{"compound": "monoclinic Ag2O3Ti", "space_group": "C2/c, No. 15", "method": "r²SCAN", "volume [Å^3/atom]": 13.3, "experimental value": "volume = 13.18 Å³/atom (diffraction)"}
{"compound": "Ag2SiTe2Se", "space_group": "Imm2", "method": "r2SCAN+rVV10", "net magnetic moment μ [μB/atom]": 0.00}
{"compound": "trigonal GeMgO6Te", "space_group": "P312, No. 149", "method": "a hybrid's calculation of manganese's light (HSE06 ΔSCF on r2SCAN+U's structure, scaled to measurement)", "emission energy Eem of Mn²⁺ [eV]": 2.132}
{"compound": "tetragonal BiPd8", "space_group": "I4/mmm, No. 139", "method": "r²SCAN", "density [g cm⁻³]": 12.35, "energy above the convex hull of competing phases [meV atom⁻¹]": 4, "cohesive energy Ec [eV per atom]": 4.03, "Fermi-level density of states [per eV per atom]": 1.02}
{"compound": "cubic CGaSm3", "space_group": "Pm-3m, No. 221", "method": "r²SCAN", "remark": "4f moments left out", "net magnetic moment μ [μB/atom]": 0.00}
{"compound": "trigonal S2Si3Te", "space_group": "P3m1, No. 156", "method": "HSE06", "calculated smallest valence-to-conduction band separation at the same k-point [eV]": 0.22, "calculated fundamental gap including spin–orbit effects [eV]": 0.14}
{"compound": "hcp Tm", "system": "(10-10) surface plane", "method": "r²SCAN", "electron work function [eV]": 3.48, "experimental value": "Tm (P63/mmc): work function = 3.1 eV (polycrystal, experimental value quoted from Rare Earth Metals and Alloys)"}
{"compound": "monoclinic O32Sn15SrTi8", "space_group": "Cm, No. 8", "method": "r2SCANh", "net magnetic moment μ [μB/atom]": 0.00}
{"compound": "NaCaAsO4", "space_group": "Pnma", "method": "r²SCAN", "B0 [GPa]": 69}
{"compound": "triclinic K4O5U", "space_group": "P-1, No. 2", "method": "HSE06", "calculated bandgap energy [eV]": 4.05}
{"compound": "CdGaSbTe", "space_group": "R3m", "method": "derived from HSE06, and from the study of doping limits (r2SCAN+rVV10, against HSE06's band edges)", "doping-limit window width [eV]": 1.11}
{"compound": "moissanite-6H (CSi)", "method": "HSE06", "calculated bandgap energy [eV]": 2.92, "experimental value": "band gap = 2.86 eV (α (mainly 6H), 298 K)"}
{"compound": "triclinic O14Pb5Ti5", "space_group": "P1, No. 1", "method": "r2SCAN+U+rVV10", "volume [Å^3/atom]": 13.1}
{"compound": "tetragonal Al2BiP", "space_group": "I-42d, No. 122", "system": "start: r²SCAN", "method": "G₀W₀@r2SCAN", "lowest direct QP gap from one-shot GW starting from r2SCAN [eV]": 1.68, "difference between the direct and fundamental band gaps (G0W0 from r2SCAN) [eV]": 0.00}
{"compound": "tetragonal Ag4Na8Rb", "space_group": "I4/mmm, No. 139", "method": "r²SCAN", "net magnetic moment μ [μB/atom]": 0.00}
{"compound": "monoclinic HfHgS2", "space_group": "P2/m, No. 10", "method": "vdW-DF3-opt2", "calculated bandgap energy [eV]": 0.00}